Computed values

Crystal  Symmetry  System  Theory  Theoretical smallest direct gap [eV]  lab value
PbCdSSe  R3m, no. 160  (0001)-plane biaxial strain: +1.5%  LDA (VWN)  1.038  -
In₄GaAlP₆  P3m1, no. 156  -  PBE0  2.034  -
BaCu2S2  I4/mmm  +2% uniaxial strain along [100]  HSE06  1.241  unstrained BaCu2S2 (α, Pnma): band gap 2.3 eV
CsRbZrCl₆  F4̄3m, no. 216  -  PW91  3.647  -
MgGeO₂  P4mm, no. 99  at 1 gigapascals  HSE06@PBE  2.532  -
Ru4GeSi3  R3  -  PBE  0.288  -
wurtzite CdTe  P6₃mc, no. 186  +2% (112̄0) biaxial strain, out-of-plane dimension fixed  PBE0  1.928  CdTe (P63mc): band gap 1.47 eV (film, UV-Vis absorption)
TlScZr₂O₆  Amm2, no. 38  in the TlAlZr₂O₆ lattice  PBEsol  3.440  -